1. BI3 in P6_3/mmc: HSE06 calculated band gap 3.06 eV
2. tetragonal YOF: HSE06 calculated band gap 6.63 eV; vs lab value: YOF (R-3m): band gap 7.2 eV (powder)
3. Cd4Tl3 in R-3m: r²SCAN calculated band gap 0.00 eV
4. LaAgTa2O7 in I-4m2: r2SCAN, of the electrons alone, at long wavelengths refractive index 2.085, birefringence 0.029
5. CsCaICl2 in I4/mcm: r2SCAN+rVV10 energy of formation -2.39 eV/atom
6. Cs6Cu7Cd8Bi31 in R3, element: Cs: a learned potential, harmonic, on a structure that the potential relaxed and DFT didn't lowest optical phonon at Γ (negative if imaginary) by a learned potential 10 cm⁻¹, highest phonon at Γ without the LO shift by a learned potential 182 cm⁻¹, lowest phonon among the waves that double the cell (negative if imaginary) by a learned potential 8 cm⁻¹, most imaginary phonon (negative, or 0 if there is none) by a learned potential 0 cm⁻¹, top of the phonon spectrum by a learned potential 182 cm⁻¹, mean phonon frequency by a learned potential 76 cm⁻¹
7. RaPd2P in P4/nmm: r2SCAN+rVV10 volume 23.7 Å³/atom
8. SrHgTi2O6 in R3: r2SCAN with independent particles and HSE06's gap, at long wavelengths long-wave birefringence by independent particles 0.091, long-wave refractive index by independent particles 2.39
9. CaPt2Si2 in I4/mmm, wavelength: 633, thickness: 10: GGA-PBEsol chroma C* 20, share of sunlight that a flat surface absorbs 38 %, transmittance of daylight through a film 10 nm thick 45 %, width of the hyperbolic range of photon energy 0.00 eV, contrast of the reflectance between polarisations at 633 nm 7 points, mean absorption of a small sphere in water from 400 to 700 nm 27.4 μm² per μm³
10. Ge6SiAs4 in Cm: HSE06 calculated least direct gap 1.04 eV
11. Y2TcH6 in Fm-3m: r²SCAN energy of formation -0.62 eV/atom
12. GaCl3 in C2/m: HSE06 calculated band gap 5.44 eV
13. PbLaO2Cl in P21/m: r²SCAN net moment 0.00 μB/atom
14. ZrFeAl5 in P4/mmm: r²SCAN volume 16.2 Å³/atom
15. ScNiC in P4_2/mmc: r2SCAN+rVV10, from the optical spectrum plasma energy of the free electrons 3.70 eV
16. Cd4AsSe2Cl in Pm: r2SCAN+rVV10, averaged at 300 K mean hole mass 0.45 mₑ